DFT results

Within HSEsol, AuLi2PSe4 (I-42m) is found to have a V/N of 22.2 Å3/atom.
Within r²SCAN, RbNaCdS2 (I-4m2) is found to have a V/N of 26.6 Å3/atom.
Experimentally, KZnSb (P63/mmc) has a volume of 31.24 Å³/atom (diffraction). Within HSE, KZnSb (P63/mmc) is found to have a V/N of 31.8 Å3/atom.
Within r²SCAN+rVV10, YHfIr2Al (I-4m2) is found to have a V/N of 19.5 Å3/atom.
In3Al2SbTe6 (C2/m) was studied in SevenNet-0 (machine-learned potential), where its V/N equals 30.9 Å3/atom.
TiNbAu (P4/nmm) was studied in rev-vdW-DF2, where its V/N equals 17.2 Å3/atom.
Within r²SCAN, Zn2Hg2SeTe3 (P3m1) (-1.6% biaxial strain in the (10-10) plane) is found to have a V/N of 30.0 Å3/atom.
Within r²SCAN, TiTaNb2 (F-43m) is found to have a V/N of 17.8 Å3/atom.
InSn (P4/mmm) (-2% uniaxial strain along [100]) was studied in SevenNet-0 (machine-learned potential), where its V/N equals 27.6 Å3/atom.
Within LDA, CsTiO6Cl (P312) is found to have a V/N of 14.7 Å3/atom.
Within r²SCAN, RbLi2F3 (Immm) is found to have a V/N of 12.1 Å3/atom.
Within GGA-PBEsol, YMn2Pb2 (I4/mmm) (remark: not the ground state) is found to have a V/N of 21.1 Å3/atom.
BaSrAuZn (R3m) was studied in LDA, where its V/N equals 33.5 Å3/atom.
BeCdZnS3 (Cm) was studied in HSE, where its V/N equals 19.7 Å3/atom.
ZnHg3Se4 (Amm2) was studied in GGA-PBEsol, where its V/N equals 28.6 Å3/atom.
Within r²SCAN, BaCuSbSe3 (P21/m) is found to have a V/N of 27.4 Å3/atom.
Al4CN2O (I-42m) (at 6 GPa) was studied in optB88-vdW, where its V/N equals 10.8 Å3/atom.
MgCdGe2As4 (I-4) (-1% uniaxial strain along [100]) was studied in r²SCAN, where its V/N equals 24.9 Å3/atom.
Within SevenNet-0 (machine-learned potential), BaIrRhO6 (P312) (+0.5% uniaxial strain along [0001]) is found to have a V/N of 15.6 Å3/atom.
Within GFN1-xTB (tight binding), rock-salt AlP (Fm-3m) is found to have a V/N of 17.4 Å3/atom.
Within MACE-MPA-0 (machine-learned potential), Au2GaSb (R3m) is found to have a V/N of 22.0 Å3/atom.
Within GGA-PBEsol, Sn3N4 (R-3m) is found to have a V/N of 13.0 Å3/atom.
Within r²SCAN, Sc6InAlN8 (R3m) is found to have a V/N of 11.1 Å3/atom.
In4NSb3 (Amm2) was studied in HSE12+SOC, where its V/N equals 29.0 Å3/atom.